According to DFT-HSE06, the (110) surface of Sr4GaBi (space group C2/c) (15.1 Å film) has a calculated band gap Eg of 0.0 eV.

According to DFT-HSE06, the (110) surface of ordered Sn0.75Ge0.25Se (space group No. 13) (10.5 Å film) has a calculated band gap Eg of 0.9 eV.

According to DFT-PBEsol, ZnInGe (space group No. 2) has a calculated band gap Eg of 0.0 eV.

At the vdW-DF-C09 level, the (101) surface of Ni8Sb (space group I4/mmm) (12.9 Å film) shows a calculated band gap Eg of 0.0 eV.

At the DFT-HSE06 level, AuCuIn (space group I4mm) shows a calculated band gap Eg of 0.0 eV.

At the DFT-r2SCAN level, the (010) surface of InAl3P2As2 (space group No. 8) (8.0 Å film) shows a calculated band gap Eg of 1.7 eV.

According to WC, ScGaAl2N4 (space group No. 6) has a calculated band gap Eg of 3.0 eV.

At the DFT-HSE06 level, the (001) surface of CoNiInSb (space group No. 4) (15.3 Å film) shows a calculated band gap Eg of 0.0 eV.

At the SCAN+rVV10 level, the (10-10) surface of HfCoAl (space group No. 189) (5.9 Å film) shows a calculated band gap Eg of 0.0 eV.

At the DFT-r2SCAN level, the (11-20) surface of Zr2BTe (space group No. 194) (5.4 Å film) shows a calculated band gap Eg of 0.0 eV.

According to HSE06@PBE, a sheet of In3GaSe2S2 (space group Pm) (2 layers) has a calculated band gap Eg of 1.9 eV.

According to DFT-PBEsol, CaPdAl2Si (space group Fmm2) has a calculated band gap Eg of 0.0 eV.

According to DFT-HSE06, In6Al2Sb5PAs2 (space group No. 44) has a calculated band gap Eg of 0.4 eV.

At the HISS+SOC level, a (110) slab of indium phosphide (about 10 Å thick, with Sb for the outermost P) shows a calculated band gap Eg of 0.9 eV.

According to DFT-PBEsol, the (010) surface of Sr3Al2Sn4 (space group No. 12) (6.8 Å film) has a calculated band gap Eg of 0.0 eV.

At the DFT-HSE06 level, the (010) surface of Tl2PdClBr3 (space group No. 38) (15.2 Å film) shows a calculated band gap Eg of 2.2 eV.

At the HSE06@PBE level, a (110) slab of zirconium dioxide (about 7 Å thick, with Hf for the outermost Zr) shows a calculated band gap Eg of 5.2 eV.

According to DFT-HSE06, the (110) surface of Sc3Co2Pd (space group No. 123) (8.9 Å film) has a calculated band gap Eg of 0.0 eV.

At the mBJ level, gamma-TaNO shows a calculated band gap Eg of 3.3 eV. Experiment gives it an optical gap of 2.15 eV (roughly, at an unstated temperature).

According to DFT-r2SCAN, Zr6Ru2Li3Zn (space group I4mm) has a calculated band gap Eg of 0.0 eV.

At the vdW-DF2 level, Ta5Ru6Cu (space group Immm) shows a calculated band gap Eg of 0.0 eV.

At the MS1 level, the (110) surface of Ti2Pd2InBi (space group No. 122) (8.8 Å film) shows a calculated band gap Eg of 0.0 eV.

At the DFT-HSE06 level, ordered La2Te0.75S2.25 (space group No. 5) shows a calculated band gap Eg of 2.4 eV.

According to DFT (LDA), the (10-11) surface of BaSi2 (space group P6/mmm) (8.7 Å film) has a calculated band gap Eg of 0.0 eV. Experimentally, bulk BaSi2 (orthorhombic) has a band gap of 1.3 eV (polycrystal, resistivity vs temperature).